| Formula | Symmetry | Case | Theory | Remark | Result | measured |
|---|---|---|---|---|---|---|
| K2MnH6 | Fm-3m | (110) surface, 8.6 Å film | PBEsol+DMFT | - | calculated band gap 2.22 eV | - |
| Mg6La2Si3 | P31m | neutral Mg vacancy (7-fold site), 66-atom cell | HSE06 | doubtful | DOS within ~0.4 eV of E_F 0.239 states/eV per atom | - |
| tetragonal As₂BGa | I4̄2d | neutral Vac_As center, periodic cell with 64 atoms | r2SCAN+D3(BJ)-ATM | - | calculated largest energy gap near the Fermi level 0.940 eV; calculated energy gap between occupied and unoccupied states 0.000 eV | - |
| trigonal AlN₆Sc₄Y | P3m1 | Sn_Sc center (site 3 of 4), 8.33% Sn-doped | LDA | - | calculated energy gap between occupied and unoccupied states 0.000 eV | - |
| orthorhombic STa₆Te₃ | Amm2 | - | r2SCAN+D3(BJ) | - | formation energy from the elements -0.39 eV per atom | - |
| tetragonal Ga₄IrPd₃Y₂ | P4̄m2 | Zn_Ga center (site 2 of 3), on 1 of 12 sublattice sites | r2SCAN | - | DOS within ~0.4 eV of E_F 0.514 states/eV per atom | - |
| monoclinic Be₅S₈Te₂Zn₅ | Cm | Au_Zn center (site 3 of 5), on 1 of 10 sublattice sites | r2SCAN+D4 | - | substitution energy E_sub 2.31 eV | - |
| MgCd4S3Te2 | I-4m2 | - | HSE12s | - | calculated direct gap E_g,dir 1.775 eV | - |
| monoclinic Al₄AsNP₂ | Cm | neutral Vac_P center (site 2 of 2), periodic cell with 32 atoms | PBEsol | - | average outward movement of the atoms coordinating the defect site -0.216 angstrom; maximum atomic displacement in the host lattice 0.370 angstrom | - |
| tetragonal Hf₄MgZr₅ | P4/mmm | - | MACE-MPA-0 (machine-learned potential) | - | mean atomic volume 22.8 A^3/atom | - |
| monoclinic CaCs₂S₂Se₂Zn₂ | C2/m | - | PBE0 | - | calculated band gap 3.72 eV | - |
| monoclinic S₂Se₂SnZr | Cm | 2D slab, 1 monolayer | r2SCAN | doubtful | CBM depth below vacuum 6.25 eV | - |
| tetragonal AgCu₉ | P4/m | neutral Vac_Cu center (next to 12 Cu), Cu-rich environment, 30 atoms per supercell | PBEsol | - | energy of formation 1.35 eV | - |
| triclinic As₃GaIn₄P₂ | P1 | Ge_P center (next to 1 Ga and 3 In), on 1 of 6 sublattice sites | mBEEF | doubtful: it includes the strain energy of another functional's geometry | substitution energy E_sub 1.49 eV | - |
| NbPt6In | P4/mmm | - | GAM | - | DOS within ~0.4 eV of E_F 0.392 states/eV per atom | - |
| Co20Al3B6 | Fm-3m | - | HSE06 | - | DOS within ~0.4 eV of E_F 0.322 states/eV per atom; spin polarization near the Fermi level -43.74 %; maximum site-projected spin moment 1.902 μ_B | ordered moment 0.6 μB (for Co, thermomagnetic measurement) |
| tetragonal BrClO₈Sb₄Y₂ | I4/mmm | - | r2SCAN | - | harmonic mean of the directional hole effective masses 0.757 mₑ; polycrystalline shear modulus in the Voigt-Reuss-Hill approximation 47.11 GPa; Hill Young's modulus E_H 118.8 GPa; second-order elastic constant C11 255.7 GPa; second-order elastic constant C12 42.18 GPa; second-order elastic constant C13 34.95 GPa | - |
| MoWO6 | P4mm | - | WC | - | formation energy from the elements -2.06 eV per atom | - |
| triclinic PS₃Zn | P1̄ | 2D slab, 1 monolayer | rVV10 | - | CBM depth below vacuum 3.74 eV | - |
| tetragonal Bi₃La₄Te | I4/mmm | - | PBEsol | - | formation energy from the elements -1.22 eV per atom | - |
| triclinic Cd₂SSe | P1̄ | neutral Vac_Se center (site 2 of 2), periodic cell with 36 atoms | HSE06 | - | calculated largest energy gap near the Fermi level 0.651 eV; calculated energy gap between occupied and unoccupied states 0.000 eV | - |
| A15 AlV₃ | - | Fe_Al center, on 1 of 8 sublattice sites | PBEsol | - | DOS within ~0.4 eV of E_F 1.342 states/eV per atom; total spin moment per cell 0.000 μ_B; maximum site-projected spin moment 0.000 μ_B | - |
| Y2TiInN | P4/mmm | - | r2SCAN+D3(BJ) | - | formation energy from the elements -1.13 eV per atom | - |
| rhombohedral F₆IrLi | R3̄ | - | LDA | - | calculated band gap 0.00 eV | - |
| monoclinic Au₃C₆Cs₂K | C2/m | - | r2SCAN | - | electron band mass 0.38 mₑ | - |
| TiPdSi | P-62m | Mn substituting for Ti, 1 in 9 | r2SCAN+SOC | - | DOS within ~0.4 eV of E_F 0.578 states/eV per atom; total spin moment per cell 2.688 μ_B; maximum site-projected spin moment 3.884 μ_B; largest orbital moment magnitude on any atom 0.003 μ_B | - |
| tetragonal iron trigallide | P4₂/mnm | S_Ga center (3-fold site), on 1 of 24 sublattice sites | r2SCAN+rVV10 | doubtful: it includes the strain energy of another functional's geometry | substitution energy E_sub 0.39 eV | - |
| hexagonal Al₃Pd₅ | P6₃/mcm | neutral Alᵢ center, Al-rich environment, 32 atoms per supercell | vdW-DF3-opt1 | doubtful: it includes the strain energy of another functional's geometry | energy of formation -1.21 eV | - |
| (112̄0) trigonal As₂BaLaNi₂ surface | P3̄m1 | 8.2 Å thick | PBEsol | - | DOS within ~0.2 eV of E_F 1.013 states/eV per atom | - |
| monoclinic AsGeSc₄Te₂ | P2/m | Sb_As center, on 1 of 4 sublattice sites | r2SCAN+SOC | doubtful: it includes the strain energy of another functional's geometry | substitution energy E_sub 1.16 eV | - |
| orthorhombic CoTi | Cmcm | - | r2SCAN | - | mean atomic volume 13.0 A^3/atom | - |
| SrMgIn2Al | I-4m2 | - | LDA | - | DOS within ~0.4 eV of E_F 0.287 states/eV per atom | - |